crystal  symmetry  case  functional  remark  result
Ca2VSbO6  Cmc21  (130) surface  DFT (r2SCAN)  -  ionization potential 5.0 eV
wurtzite CdO  -  -  DFT (r2SCAN)  -  shear modulus G 15 GPa; Young's modulus of elasticity 44 GPa
Sr2FeScO5  Pmc21, No. 26  -  r²SCAN+U  -  theoretical density 4.53 g/cm^3
Ca2Be(SeO4)F4  I-4m2, No. 119  ion: Mn2+  a hybrid's calculation of manganese's light (HSE06 ΔSCF on r²SCAN+U's structure, scaled to measurement)  -  luminescence energy of divalent manganese 2.58 eV
CsZr8Si8Sb4Te4  Cmmm  -  r²SCAN+rVV10  -  ΔHf -0.8 eV atom⁻¹
Tc3Ge  P63/mmc  -  DFT (r2SCAN)  -  theoretical density 10.69 g/cm^3; E_compound − E_competing phases 155 meV/atom; cohesive energy (E_coh) 5.60 eV atom⁻¹; density of states at the Fermi energy 1.08 per eV per atom
Y3Zr2Sn2Sb  Cmcm, No. 63  (100) facet  DFT (r2SCAN)  on the Y side of (100), C next to Y, H to Y and Zr  energy barrier for dissociating gaseous CH4 on the surface (r²SCAN) 0.23 eV; dissociation barrier of adsorbed CH4 (r2SCAN) 0.46 eV; TS energy for CH4 bond scission calculated with the r2SCAN meta-GGA 0.23 eV
MgAl2SnAs4  I-4  -  hybrid DFT (HSE06)  -  computed Eg^dir 1.47 eV
RbIr4GaAl2Ge  P4/nmm, No. 129  (001) facet  r²SCAN+rVV10  -  surface energy σ 0.1 J m⁻²
epsilon1-Cu3Ge  -  -  revTPSS  -  volume 12 Å^3/atom
Rh5Bi8  P-1, No. 2  -  DFT (r2SCAN)  -  net magnetic moment μ 0.0 μ_B/atom
La8(CN2)3N6  P-31m, No. 162  -  hybrid DFT (HSE06)  -  computed band gap 3.0 eV